Computed values

* NaPO2NH (No. 148): HSE06 calculated band gap 6.90 eV
* AlMg2AgTe4 (No. 121): DD-r2SCANH with spin-orbit coupling calculated band gap 2.99 eV
* Mg2Sr3O5 (No. 71): HSE06 calculated band gap 2.70 eV
* Ga4HgSb4Te (No. 160): HSE06+D3 calculated band gap 0.79 eV
* HgCu2PbTeS3 (No. 8): HSE06 calculated band gap 0.00 eV
* NaSi2N3 (Cmc21): HSE06+D3 calculated band gap 6.01 eV
* LiTbS2 (R-3m): HSE06 (remark: 4f levels left out) calculated band gap 2.80 eV
* AlGePo (No. 166): HSE06 calculated band gap 0.61 eV
* NbSc5N6 (No. 12): HSE06 calculated band gap 0.00 eV
* Mg2Ge3O8 (No. 12): HSE06 calculated band gap 5.38 eV
* In2SbP (No. 122), start: r²SCAN: GW (G₀W₀@r2SCAN) calculated band gap 0.72 eV
* ScNiCu2 (I4/mmm): r2SCAN calculated band gap 0.00 eV
* DyCsS2 (No. 166): HSE06 (remark: 4f levels left out) calculated band gap 2.99 eV
* layered antiperovskite Li7O2Br3: an optimally tuned hybrid with spin-orbit coupling calculated band gap 7.23 eV
* orthorhombic Ti2La2O7 (No. 36): HSE06 calculated band gap 4.54 eV; vs measured: Ti2La2O7 (P21): optical gap 4.0 eV
* CuGa31Sb8As24 (R3m): HSE06 calculated band gap 0.00 eV
* AgMg2GaS4 (I-42m): G0W0 with spin-orbit coupling calculated band gap 3.73 eV
* SnGa4Sb2Te (No. 82): r2SCAN+rVV10 calculated band gap 0.36 eV
* U5O4S5 (I4/mmm): PBEsol calculated band gap 0.00 eV
* Ga3Sr3SbSi2O14 (No. 150): HSE06 calculated band gap 5.52 eV
* Rh2BaSi9 (No. 15): r2SCAN calculated band gap 0.13 eV
* Zn4(P2S6)3 (C2/m): HSE06+D3 calculated band gap 2.77 eV
* InBiSe3 (No. 62): G0W0 with spin-orbit coupling calculated band gap 1.37 eV; vs measured: InBiSe3 (alloy, R-3m): band gap 0.85 eV (film, optical)
* Zr3GeO8 (No. 121): HSE06 calculated band gap 5.73 eV
* La2Te2S (Cmc21): HSE06 calculated band gap 1.85 eV
* Y2PbTe4 (No. 62): r2SCAN+rVV10 calculated band gap 1.46 eV
* Rb3Au3I8 (C2/c): r2SCAN+rVV10 calculated band gap 0.93 eV
* SnBeAg2S4 (No. 121): DD-r2SCANH with spin-orbit coupling calculated band gap 1.70 eV
* AlGaN2 (No. 156): HSE06 calculated band gap 4.25 eV
* NiCaBN (No. 129): r2SCAN calculated band gap 0.00 eV
* InRu6Co (No. 123): r2SCAN calculated band gap 0.00 eV
* Bi2Ca3Ge3O12 (No. 230): HSE06 calculated band gap 4.06 eV